Computed values

## cubic Y₃InO (#221)
r²SCAN results
electronic DOS in a window of about ±0.2 eV centered on the Fermi energy: 0.582 states/eV per atom
G_Hill: 49.99 GPa
aggregate Young's modulus Y (VRH): 125.9 GPa
C11: 150.3 GPa
C12: 55.42 GPa
C44: 51.77 GPa

## MgAuZn2Se4 (I-42m), +2.4% biaxial strain in the (001) plane
HSE06 results
electronic DOS in a window of about ±0.2 eV centered on the Fermi energy: 0.605 states/eV per atom
total energy per atom referenced to zero strain: 4.287 meV atom⁻¹
avg. in-plane stress (+ = tension): 1.075 GPa

## Sn3Se4Te2 (P3m1)
rVV10 results
electronic DOS in a window of about ±0.2 eV centered on the Fermi energy: 0.377 states/eV per atom

## rhombohedral MgSnTe₂ (#166), at 0.5 GPa
OFR2 results
electronic DOS in a window of about ±0.2 eV centered on the Fermi energy: 0.019 states/eV per atom

## orthorhombic Y₂PtZn (#38)
LDA results
electronic DOS in a window of about ±0.2 eV centered on the Fermi energy: 0.820 states/eV per atom
average Fermi velocity: 3.092 10⁵ m/s

## rutile-type CrO₂
r²SCAN results
remark: not the ground state
electronic DOS in a window of about ±0.2 eV centered on the Fermi energy: 0.374 states/eV per atom
maximum atom-resolved spin moment: 1.826 μB

## EuCa3Zn2 (P4mm)
PBEsol+U results
electronic DOS in a window of about ±0.2 eV centered on the Fermi energy: 0.746 states/eV per atom
spin polarization P close to the Fermi level: 0.55 %
maximum atom-resolved spin moment: 6.783 μB

## cubic YAu₅ (#216)
PBEsol results
electronic DOS in a window of about ±0.2 eV centered on the Fermi energy: 0.500 states/eV per atom
G_Hill: 37.28 GPa
aggregate Young's modulus Y (VRH): 103.0 GPa
C11: 186.6 GPa
C12: 124.1 GPa
C44: 41.93 GPa

## tetragonal HfRu₂Cd (#123)
rSCAN results
electronic DOS in a window of about ±0.2 eV centered on the Fermi energy: 0.741 states/eV per atom
average Fermi velocity: 3.831 10⁵ m/s
spin polarization P close to the Fermi level: -30.69 %
maximum atom-resolved spin moment: 0.434 μB

## cubic NiSi₂ (#225)
HSE12s results
electronic DOS in a window of about ±0.2 eV centered on the Fermi energy: 0.244 states/eV per atom
average Fermi velocity: 7.697 10⁵ m/s

## tetragonal TaRhCu₂ (#139)
vdW-DF results
electronic DOS in a window of about ±0.2 eV centered on the Fermi energy: 0.657 states/eV per atom
average Fermi velocity: 3.466 10⁵ m/s

## B19 CdAu
r²SCAN results
electronic DOS in a window of about ±0.2 eV centered on the Fermi energy: 0.281 states/eV per atom
average Fermi velocity: 12.88 10⁵ m/s
direction-averaged ωp: 8.980 eV
directionally averaged resistivity–mean free path product: 9.063 10⁻¹⁶ Ω m²

## trigonal Ti₃S₄Te₂ (#156)
r²SCAN results
electronic DOS in a window of about ±0.2 eV centered on the Fermi energy: 0.355 states/eV per atom

## Ba2MnO3 (Immm), on the lattice of Sr2MnO3
r²SCAN results
electronic DOS in a window of about ±0.2 eV centered on the Fermi energy: 0.121 states/eV per atom
spin polarization P close to the Fermi level: 24.04 %
maximum atom-resolved spin moment: 2.975 μB

## cubic TaPtCu₄ (#216)
PBEsol results
electronic DOS in a window of about ±0.2 eV centered on the Fermi energy: 0.545 states/eV per atom
G_Hill: 99.65 GPa
aggregate Young's modulus Y (VRH): 260.2 GPa
C11: 353.1 GPa
C12: 157.9 GPa
C44: 101.1 GPa

## PtNiSi (P4/nmm)
r²SCAN results
electronic DOS in a window of about ±0.2 eV centered on the Fermi energy: 0.106 states/eV per atom
direction-averaged ωp: 3.708 eV
basal-plane Drude plasma energy ħω_p: 3.884 eV
unscreened plasma frequency along c: 3.328 eV
directionally averaged resistivity–mean free path product: 29.08 10⁻¹⁶ Ω m²
ρλ perpendicular to the c-axis: 26.61 10⁻¹⁶ Ω m²

## tetragonal Co₂NbSi₂ (#139)
r²SCAN results
electronic DOS in a window of about ±0.2 eV centered on the Fermi energy: 0.440 states/eV per atom

## C4Ge3Si3 (Imm2)
r2SCAN+rVV10 results
electronic DOS in a window of about ±0.2 eV centered on the Fermi energy: 0.095 states/eV per atom

## tetragonal Au₂AgNiIn₂ (#115)
PBEsol+SOC results
electronic DOS in a window of about ±0.2 eV centered on the Fermi energy: 0.531 states/eV per atom

## monoclinic Ti₂V₃C₄ (#12)
HSE06 results
electronic DOS in a window of about ±0.2 eV centered on the Fermi energy: 0.301 states/eV per atom

## D022 TaPt3 (I4/mmm), on the lattice of VPt3
AM05 results
electronic DOS in a window of about ±0.2 eV centered on the Fermi energy: 0.372 states/eV per atom
average Fermi velocity: 5.551 10⁵ m/s

## NiTe (R3m), on the lattice of PdTe
r²SCAN results
electronic DOS in a window of about ±0.2 eV centered on the Fermi energy: 0.683 states/eV per atom

## tetragonal Cu₂OSe (#122)
LDA results
electronic DOS in a window of about ±0.2 eV centered on the Fermi energy: 0.864 states/eV per atom

## MoTiSiGe3 (C2), -0.75% biaxial strain in the (010) plane
optB88-vdW results
electronic DOS in a window of about ±0.2 eV centered on the Fermi energy: 0.430 states/eV per atom
total energy per atom referenced to zero strain: 1.350 meV atom⁻¹
avg. in-plane stress (+ = tension): -2.171 GPa

## rhombohedral Ga₂Al₃PBi₄ (#160)
PBEsol results
electronic DOS in a window of about ±0.2 eV centered on the Fermi energy: 0.071 states/eV per atom

## trigonal Zn₂GaAl₂ (#164)
r2SCAN+D3(BJ) results
electronic DOS in a window of about ±0.2 eV centered on the Fermi energy: 0.354 states/eV per atom

## trigonal In₂GaNAs₂ (#156)
N12 results
electronic DOS in a window of about ±0.2 eV centered on the Fermi energy: 0.099 states/eV per atom

## cubic Co₂FeSi (#225), -3.6% uniaxial strain along [001], other dimensions held
LDA results
electronic DOS in a window of about ±0.2 eV centered on the Fermi energy: 1.357 states/eV per atom
average Fermi velocity: 1.976 10⁵ m/s
spin polarization P close to the Fermi level: -67.69 %
maximum atom-resolved spin moment: 2.390 μB
total energy per atom referenced to zero strain: 12.35 meV atom⁻¹
axial stress under uniaxial loading (tensile positive): -11.10 GPa
observed: unstrained Co2FeSi (L2_1 full Heusler, Fm-3m): ordered moment = 2.6 μB (for Fe, 300 K, XMCD at L2)

## trigonal MgAl₂Ge₂ (#164)
r2SCAN+rVV10 results
electronic DOS in a window of about ±0.2 eV centered on the Fermi energy: 0.096 states/eV per atom

## tetragonal CaMgSb (#139)
LAK results
electronic DOS in a window of about ±0.2 eV centered on the Fermi energy: 0.196 states/eV per atom

## tetragonal LaTiPt₂Al (#119)
PBEsol results
electronic DOS in a window of about ±0.2 eV centered on the Fermi energy: 1.024 states/eV per atom
G_Hill: 28.18 GPa
aggregate Young's modulus Y (VRH): 78.93 GPa
C11: 158.2 GPa
C12: 117.9 GPa
C13: 114.6 GPa

## rhombohedral RbReCl₆ (#148), +1% biaxial strain in the (10-10) plane
optB88-vdW results
electronic DOS in a window of about ±0.2 eV centered on the Fermi energy: 0.610 states/eV per atom
spin polarization P close to the Fermi level: 99.99 %
maximum atom-resolved spin moment: 1.537 μB